Computed values

Task: estimate the PBE0 result for wolframite indium tantalate (space group P2/c) (at the r2SCAN geometry).
Answer: computed electronic band gap 6.08 eV

Q: What does CAM-B3LYP give for stephanite (Ag₅SbS₄) (at the r2SCAN geometry)?
A: The computed electronic band gap is 4.22 eV.
When it is measured, the band gap is 1.62 eV (stephanite, powder, diffuse reflectance spectroscopy).

Q: What does revTPSS give for bismuth orthosilicate (Bi₄Si₃O₁₂) (space group I4̄3d)?
A: The computed electronic band gap is 4.11 eV.
Measurements on Bi4Si3O12 (I-43d) find an optical gap of 4.35 eV (single crystal, transmission cut-off wavelength).

Task: estimate the G₀W₀@r²SCAN, plus r²SCAN's shift by spin-orbit coupling result for spinel ZnGa2O4 (space group Fd-3m) (on the r2SCAN structure).
Answer: computed electronic band gap 4.98 eV

Task: estimate the B3LYP result for monoclinic tungsten trioxide (space group P2₁/c).
Answer: computed electronic band gap 3.03 eV
When it is measured, the band gap is 2.8 eV (n-type).

Task: estimate the evGW0 result for LiH (space group Fm-3m) (on the r2SCAN structure).
Answer: computed electronic band gap 5.76 eV

Q: What does evGW0 give for K₂Au₂SnS₄ (space group P1̄) (structure relaxed with r2SCAN+rVV10)?
A: The computed electronic band gap is 3.43 eV.
Experimentally, it has a band gap of 2.78 eV.

Task: estimate the RPBE result for defect chalcopyrite mercury gallium selenide.
Answer: computed electronic band gap 0.94 eV
In the lab, it shows a band gap of 1.95 eV (defect chalcopyrite, 298 K).

Task: estimate the G₀W₀@PBE result for defect chalcopyrite cadmium thiogallate (space group I4̄) (at the r2SCAN geometry).
Answer: computed electronic band gap 3.43 eV
When it is measured, the band gap is 3.44 eV.

Task: estimate the HSE06, corrected for spin-orbit coupling result for cotunnite-type thorium disulfide.
Answer: computed electronic band gap 1.67 eV

Q: What does B3LYP give for K2SiO3 (space group P21/c) (remark: it relaxed far from the starting structure)?
A: The computed electronic band gap is 5.56 eV.

Task: estimate the r²SCAN0 result for distorted rutile molybdenum dioxide.
Answer: computed electronic band gap 1.50 eV